First-principles data

Calculations on Ti6CoSe2 (space group P-62m) with GGA-PBEsol yield an elastic modulus C33 of 240.1 GPa, an elastic modulus C44 of 91.31 GPa, a ν_H of 0.268, a longitudinal wave velocity of the polycrystalline aggregate of 6.475 km/s, a transverse sound velocity v_t of the polycrystalline aggregate of 3.644 km/s and a θ_D from elastic constants of 489.3 K.

With GGA-PBEsol, we obtain for TiRhAs (space group P-62m) an elastic modulus C33 of 273.2 GPa, an elastic modulus C44 of 86.78 GPa, a ν_H of 0.322, a longitudinal wave velocity of the polycrystalline aggregate of 5.994 km/s, a transverse sound velocity v_t of the polycrystalline aggregate of 3.073 km/s and a θ_D from elastic constants of 418.2 K.

With GGA-PBEsol, we obtain for La5ZnPb3 (space group P63/mcm) an elastic modulus C33 of 71.76 GPa, an elastic modulus C44 of 17.40 GPa, a ν_H of 0.316, a longitudinal wave velocity of the polycrystalline aggregate of 3.083 km/s, a transverse sound velocity v_t of the polycrystalline aggregate of 1.598 km/s and a θ_D from elastic constants of 170.1 K.

With GGA-PBEsol, we obtain for RuRh8 (space group I4/mmm) an elastic modulus C33 of 488.4 GPa, an elastic modulus C44 of 223.5 GPa, a ν_H of 0.246, a longitudinal wave velocity of the polycrystalline aggregate of 6.575 km/s, a transverse sound velocity v_t of the polycrystalline aggregate of 3.815 km/s and a θ_D from elastic constants of 529.6 K.

With GGA-PBEsol, we obtain for Ni2CuSn4 (space group R-3m) an elastic modulus C33 of 168.4 GPa, an elastic modulus C44 of 56.10 GPa, a ν_H of 0.302, a longitudinal wave velocity of the polycrystalline aggregate of 4.406 km/s, a transverse sound velocity v_t of the polycrystalline aggregate of 2.348 km/s and a θ_D from elastic constants of 296.0 K.

With GGA-PBEsol, we obtain for CaRuCoAs2 (space group I-4m2) an elastic modulus C33 of 45.45 GPa, an elastic modulus C44 of 40.22 GPa, a ν_H of 0.272, a longitudinal wave velocity of the polycrystalline aggregate of 4.131 km/s, a transverse sound velocity v_t of the polycrystalline aggregate of 2.312 km/s and a θ_D from elastic constants of 298.7 K.

With GGA-PBEsol, we obtain for Ti3Nb2Ru5 (space group P4/mmm) an elastic modulus C33 of 361.1 GPa, an elastic modulus C44 of 91.35 GPa, a ν_H of 0.328, a longitudinal wave velocity of the polycrystalline aggregate of 6.249 km/s, a transverse sound velocity v_t of the polycrystalline aggregate of 3.161 km/s and a θ_D from elastic constants of 431.3 K.

Calculations on CaPt3Si (space group I4mm) with GGA-PBEsol yield an elastic modulus C33 of 275.3 GPa, an elastic modulus C44 of 58.28 GPa, a ν_H of 0.333, a longitudinal wave velocity of the polycrystalline aggregate of 4.384 km/s, a transverse sound velocity v_t of the polycrystalline aggregate of 2.193 km/s and a θ_D from elastic constants of 282.3 K.

With GGA-PBEsol, we obtain for YNi2CuGa4 (space group R-3m) an elastic modulus C33 of 149.1 GPa, an elastic modulus C44 of 49.47 GPa, a ν_H of 0.333, a longitudinal wave velocity of the polycrystalline aggregate of 4.721 km/s, a transverse sound velocity v_t of the polycrystalline aggregate of 2.365 km/s and a θ_D from elastic constants of 320.1 K.

Calculations on Ta2Mo5C3N4 (space group P-6m2) with HSE06 yield an elastic modulus C33 of 835.3 GPa, an elastic modulus C44 of 154.1 GPa and a ν_H of 0.263.

With GGA-PBEsol, we obtain for YIrBi (space group P-62m) an elastic modulus C33 of 154.9 GPa, an elastic modulus C44 of 56.56 GPa, a ν_H of 0.315, a longitudinal wave velocity of the polycrystalline aggregate of 3.873 km/s, a transverse sound velocity v_t of the polycrystalline aggregate of 2.012 km/s and a θ_D from elastic constants of 239.8 K.

Calculations on NaLiBeGeSe4 (space group I-4) with GGA-PBEsol yield an elastic modulus C33 of 33.15 GPa, an elastic modulus C44 of 21.31 GPa, a highest Γ-point phonon frequency of the simulation cell of 486.8 cm^-1, a ν_H of 0.333, a longitudinal wave velocity of the polycrystalline aggregate of 3.730 km/s and a transverse sound velocity v_t of the polycrystalline aggregate of 1.866 km/s.

Calculations on NbPt3S8 (space group P-3m1) with rVV10 yield an elastic modulus C33 of 36.47 GPa, an elastic modulus C44 of 16.48 GPa, a highest Γ-point phonon frequency of the simulation cell of 328.4 cm^-1 and a ν_H of 0.291.

With r²SCAN, we obtain for Nb2CrCo (space group P4/mmm) (remark: doubtful: a missing or small moment may come from starting with too little spin, or none) an elastic modulus C33 of 358.6 GPa and an elastic modulus C44 of 47.08 GPa.

With GGA-PBEsol, we obtain for ZrNbAlC (space group P-3m1) an elastic modulus C33 of 263.0 GPa, an elastic modulus C44 of 118.4 GPa, a ν_H of 0.213, a longitudinal wave velocity of the polycrystalline aggregate of 7.119 km/s, a transverse sound velocity v_t of the polycrystalline aggregate of 4.297 km/s and a θ_D from elastic constants of 565.9 K.

Calculations on Y3Ag2Al7 (space group R-3m) with GGA-PBEsol yield an elastic modulus C33 of 180.9 GPa, an elastic modulus C44 of 59.98 GPa and a ν_H of 0.228.

With GGA-PBEsol, we obtain for Hf2MoSi2 (space group P4/mbm) an elastic modulus C33 of 274.2 GPa, an elastic modulus C44 of 146.8 GPa, a highest Γ-point phonon frequency of the simulation cell of 464.9 cm^-1, a ν_H of 0.231, a longitudinal wave velocity of the polycrystalline aggregate of 5.767 km/s and a transverse sound velocity v_t of the polycrystalline aggregate of 3.409 km/s.

Calculations on Hf4In2BN (space group P-3m1) with GGA-PBEsol yield an elastic modulus C33 of 242.6 GPa, an elastic modulus C44 of 86.19 GPa, a ν_H of 0.233, a longitudinal wave velocity of the polycrystalline aggregate of 4.607 km/s, a transverse sound velocity v_t of the polycrystalline aggregate of 2.719 km/s and a θ_D from elastic constants of 345.6 K.

With r²SCAN+D3(BJ), we obtain for Al2PbBr6 (space group R3) an elastic modulus C33 of 19.18 GPa, an elastic modulus C44 of 3.35 GPa and a ν_H of 0.281.

With GGA-PBEsol, we obtain for Cd2HgO3 (space group R-3m) an elastic modulus C33 of 251.4 GPa, an elastic modulus C44 of 1.03 GPa and a ν_H of 0.446.

Calculations on Y3CuAl3Si2 (space group P-62m) with GGA-PBEsol yield an elastic modulus C33 of 176.9 GPa, an elastic modulus C44 of 91.39 GPa, a ν_H of 0.224, a longitudinal wave velocity of the polycrystalline aggregate of 6.256 km/s, a transverse sound velocity v_t of the polycrystalline aggregate of 3.731 km/s and a θ_D from elastic constants of 463.3 K.

With GGA-PBEsol, we obtain for YSc4 (space group I4/m) an elastic modulus C33 of 69.33 GPa, an elastic modulus C44 of 36.66 GPa, a ν_H of 0.293, a longitudinal wave velocity of the polycrystalline aggregate of 4.831 km/s, a transverse sound velocity v_t of the polycrystalline aggregate of 2.612 km/s and a θ_D from elastic constants of 297.1 K.

With GGA-PBEsol, we obtain for MgBePbGeP4 (space group I-4) an elastic modulus C33 of 99.13 GPa, an elastic modulus C44 of 48.42 GPa, a highest Γ-point phonon frequency of the simulation cell of 569.2 cm^-1, a ΔE_mix vs. I-4 MgBePb2P4 and I-4 MgBeGe2P4 of -13.78 meV per atom, a ν_H of 0.277 and a longitudinal wave velocity of the polycrystalline aggregate of 5.242 km/s.

Calculations on RhPt5Pd4 (space group P4/mmm) with GGA-PBEsol yield an elastic modulus C33 of 318.2 GPa, an elastic modulus C44 of 92.43 GPa, a ν_H of 0.365, a longitudinal wave velocity of the polycrystalline aggregate of 4.572 km/s, a transverse sound velocity v_t of the polycrystalline aggregate of 2.110 km/s and a θ_D from elastic constants of 289.2 K.

With HSE06, we obtain for YRuIrSi2 (space group I-4m2) an elastic modulus C33 of 290.1 GPa, an elastic modulus C44 of 102.6 GPa and a ν_H of 0.238.

With GGA-PBEsol, we obtain for RuCo2Ni2Si10 (space group I4/mmm) an elastic modulus C33 of 243.4 GPa, an elastic modulus C44 of 92.91 GPa and a ν_H of 0.338.

With GGA-PBEsol, we obtain for Y6PdBi2 (space group P-62m) an elastic modulus C33 of 92.71 GPa, an elastic modulus C44 of 41.24 GPa, a ν_H of 0.278, a longitudinal wave velocity of the polycrystalline aggregate of 3.845 km/s, a transverse sound velocity v_t of the polycrystalline aggregate of 2.132 km/s and a θ_D from elastic constants of 234.6 K.

With GGA-PBEsol, we obtain for VPd2Au2 (space group I4/mmm) an elastic modulus C33 of 251.0 GPa, an elastic modulus C44 of 59.54 GPa, a ν_H of 0.369, a longitudinal wave velocity of the polycrystalline aggregate of 4.313 km/s, a transverse sound velocity v_t of the polycrystalline aggregate of 1.967 km/s and a θ_D from elastic constants of 266.6 K.

Calculations on BaMgCu2Si2 (space group P-3m1) with HSE06 yield an elastic modulus C33 of 117.2 GPa, an elastic modulus C44 of 37.13 GPa and a ν_H of 0.228.

Calculations on NbPt3 (space group I4/mmm) with HSE06 yield an elastic modulus C33 of 400.5 GPa, an elastic modulus C44 of 152.9 GPa and a ν_H of 0.313.

Calculations on Cu2MnSiS4 (space group I-42m) with GGA-PBEsol yield an elastic modulus C33 of 111.0 GPa, an elastic modulus C44 of 38.00 GPa, a largest on-site spin moment of 4.065 μB, a ν_H of 0.351, a longitudinal wave velocity of the polycrystalline aggregate of 5.667 km/s and a transverse sound velocity v_t of the polycrystalline aggregate of 2.712 km/s. In experiments on Cu2MnSiS4 (Pmn21), the ordered moment is 4.1 μB (for Mn, give or take 0.1, at 2 K, by neutron diffraction, on a powder).

With GGA-PBEsol, we obtain for YPd3Au4 (space group I4/mmm) an elastic modulus C33 of 196.5 GPa, an elastic modulus C44 of 56.45 GPa, a ν_H of 0.399, a longitudinal wave velocity of the polycrystalline aggregate of 3.714 km/s, a transverse sound velocity v_t of the polycrystalline aggregate of 1.521 km/s and a θ_D from elastic constants of 199.8 K.